formula & symmetry & system & method & result & measured \\
\hline
ZnAlSbSe(010) surface & Pca2$_1$, No. 29 & - & r2SCAN+rVV10 & ionization potential 5.2 eV & - \\
TiAg$_4$ & I4/m, No. 87 & - & DFT (r2SCAN) & magnetic moment 0.0 μB/atom & - \\
LiNiO$_2$ & P2$_1$/c, No. 14 & - & r2SCAN+U & lead of the best altermagnetic order over the best other -2.6 meV per magnetic atom & - \\
NiAlO$_2$ & C222, No. 21 & - & r2SCAN+U & density 4.01 g/cm³; energy above competing phases 411 meV/atom & - \\
MnCo$_2$Si$_2$ & R$\bar{3}$m, No. 166 & spin polarization neglected & DFT (r2SCAN) & computed band gap 0.0 eV & - \\
Mn$_3$Pd & P$\bar{4}$m2, No. 115 & - & DFT (LDA) & magnetisation with spins free to turn 0.00 T; lead of the lowest order, collinear or not, over parallel spins 372 meV per magnetic atom & - \\
ZrTiVMn$_3$(02$\bar{2}$1) surface & P$\bar{3}$m1, No. 164 & - & DFT (r2SCAN) & surface energy 2.1 J/m2 & - \\
TcMn$_6$Os & P$\bar{6}$m2, No. 187 & - & DFT (PBEsol) & volume 11 Å³/atom & - \\
CaBiSiO$_4$Cl & P2/c, No. 13 & - & r2SCAN+rVV10 & volume 15 Å³/atom & - \\
AgCo(SeO$_3$)$_2$ & P2$_1$/c, No. 14 & transition: Curie & HSE06 fit to orders & mean-field Curie temperature by the fit to orders in HSE06 141 K; Curie-Weiss temperature by the fit to orders in HSE06 -87 K; magnon bandwidth by the fit to orders in HSE06 81 meV; spin-wave stiffness by the fit to orders in HSE06 148 meV Å² & - \\
CdZnTe2 & P-4m2 & - & diffusion Monte Carlo on cohesion (with LDA's fixed nodes) & cohesive energy by diffusion Monte Carlo 2.40 eV per atom & - \\
Pt$_3$Zn$_5$Sn$_2$ & P6$_3$/mmc, No. 194 & - & DFT (r2SCAN) & formation energy -0.4 eV/atom & - \\
BiPaHfO$_6$(100) surface & C2/m, No. 12 & - & DFT (r2SCAN) & surface energy 0.7 J/m2 & - \\
BaLaCu$_2$O$_4$ & Pmma, No. 51 & - & hybrid DFT (HSE06) & computed least direct gap 1.89 eV; density 6.40 g/cm³; energy above competing phases 152 meV/atom & - \\
Ti$_3$SiO$_6$ & P$\bar{1}$, No. 2 & - & r2SCAN+U & largest atomic moment 1.03 μB; magnetisation 0.00 T & - \\
K$_5$Sr$_3$Nb$_4$Mo$_4$O$_{24}$ & C2, No. 5 & - & DFT (r2SCAN) & volume 13 Å³/atom & - \\
Co$_6$Ir & P$\bar{3}$m1, No. 164 & - & DFT (r2SCAN) & magnetic moment 1.7 μB/atom & - \\
ordered Mg$_{0.25}$Zn$_{0.75}$O(211) surface & Pm$\bar{3}$m, No. 221 & - & DFT (r2SCAN) & surface energy 1.4 J/m2 & - \\
Ce$_2$Co$_3$AlH$_6$ & R$\bar{3}$m, No. 166 & spin polarization neglected & DFT (r2SCAN) & density 6.88 g/cm³; cohesive energy 3.59 eV/atom; states at Fermi level 0.673 per eV per atom & - \\
Cr4SeS5 & C2 & - & r2SCAN+rVV10 & largest atomic moment 2.79 μB; magnetisation 0.80 T; lead of parallel spins over the best other order 20 meV per magnetic atom & - \\
NiFe$_2$O$_4$ & C2/m, No. 12 & - & r2SCANh & largest atomic moment 3.95 μB; magnetisation 0.32 T; lead of parallel spins over the best other order -201 meV per magnetic atom & NiFe2O4 (inverse spinel, Fd-3m): ordered moment 4.86 μB (for Fe, tetrahedral A site, neutron diffraction); NiFe2O4 (spinel, Fd-3m): saturation magnetisation 0.34 T (293 K) \\
Mn$_2$FeSe$_3$ & P4/nmm, No. 129 & - & DFT (r2SCAN) & bulk modulus 47 GPa & - \\
Cs$_2$Ag$_4$CdFe$_6$F$_{26}$ & Cm, No. 8 & - & DFT (r2SCAN) & gain of the lowest order found, collinear or not, over the try's own 2.5 meV per magnetic atom; gain of a non-collinear order with the crystal held 2.3 meV per magnetic atom; angle between the nearest spins that lie on no one line 156 °; gain of a non-collinear order over the lowest collinear one 2.5 meV per magnetic atom; gain of a non-coplanar order over the lowest flat or collinear one 0.0 meV per magnetic atom; lead of the lowest order, collinear or not, over parallel spins 79 meV per magnetic atom & - \\
YTaF8 & Pc & - & r2SCAN+rVV10 & volume 12 Å³/atom & - \\
LiMgRhH$_6$ & F$\bar{4}$3m, No. 216 & - & hybrid DFT (HSE06) & computed least direct gap 5.12 eV & - \\
CaMnAl2O6 & P21/c & - & r2SCAN+U & energy above competing phases 10 meV/atom & - \\
BaIn$_2$Sn$_2$Sb$_2$ & R$\bar{3}$m, No. 166 & - & r2SCAN+rVV10 & volume 35 Å³/atom & - \\
AgAlO$_2$ & Fmmm, No. 69 & - & DFT (r2SCAN) & volume 15 Å³/atom & AgAlO2 (P63/mmc): volume 11.09 Å³/atom (diffraction) \\
Cs$_2$SiP$_2$(010) surface & Ibam, No. 72 & - & DFT (r2SCAN) & ionization potential 1.9 eV & - \\
La$_2$Mg$_2$Te$_5$ & P4$_2$/nmc, No. 137 & - & DFT (r2SCAN) & volume 35 Å³/atom & - \\
Zn$_3$ScN$_3$ & R3m, No. 160 & - & DFT (r2SCAN) & formation energy -0.7 eV/atom & - \\
full-Heusler Ni$_2$NbSn(331) surface & - & spin polarization neglected & DFT (r2SCAN) & surface energy 1.5 J/m2 & - \\